## Co1 Ni1 Pt2 (Pmmm)
AM05 results
calculated band-gap energy: 0.0 eV

## TiReS2Te2 (P3m1)
LDA results
calculated band-gap energy: 0.0 eV

## cubic SrTiO3 (Pm-3m)
HSE06 results
calculated band-gap energy: 3.2 eV
experiment: band gap 3.2 eV (bulk)

## stannic sulfide, ultrathin sheet
LDA (VWN) results
calculated band-gap energy: 1.4 eV

## wurtzite InP (P63mc)
HSE06 results
calculated band-gap energy: 1.3 eV
experiment: InP (P63mc): band gap 1.42 eV (nanostructure, 300 K, photoluminescence)

## Mo1 Se1 Te1, ultrathin sheet, two layers, turned 180°, Te over Se
HSE06@PBE results
calculated band-gap energy: 1.2 eV

## Mo1 S2 Se2 W1 (P-6m2), 2 + 2 superlattice
PBE0 results
calculated band-gap energy: 1.8 eV
experiment: Mo1 S2 Se2 W1 (alloy, P63/mmc): optical gap 1.74 eV (nanostructure, UV-Vis absorbance)

## SnSe2, sheet, two layers, parallel, Se over a deeper Se
HSE06@PBE results
calculated band-gap energy: 1.2 eV

## HgSiN2 (P3m1)
PBE results
calculated band-gap energy: 0.0 eV

## B3 aluminium arsenide
PBE0 results
calculated band-gap energy: 3.0 eV
experiment: band gap 2.16 eV

## Ti2Te2P, sheet
LDA results
calculated band-gap energy: 0.0 eV

## Ba3SrBiSb (Pmmm), 2 + 2 superlattice
optB88-vdW results
calculated band-gap energy: 0.0 eV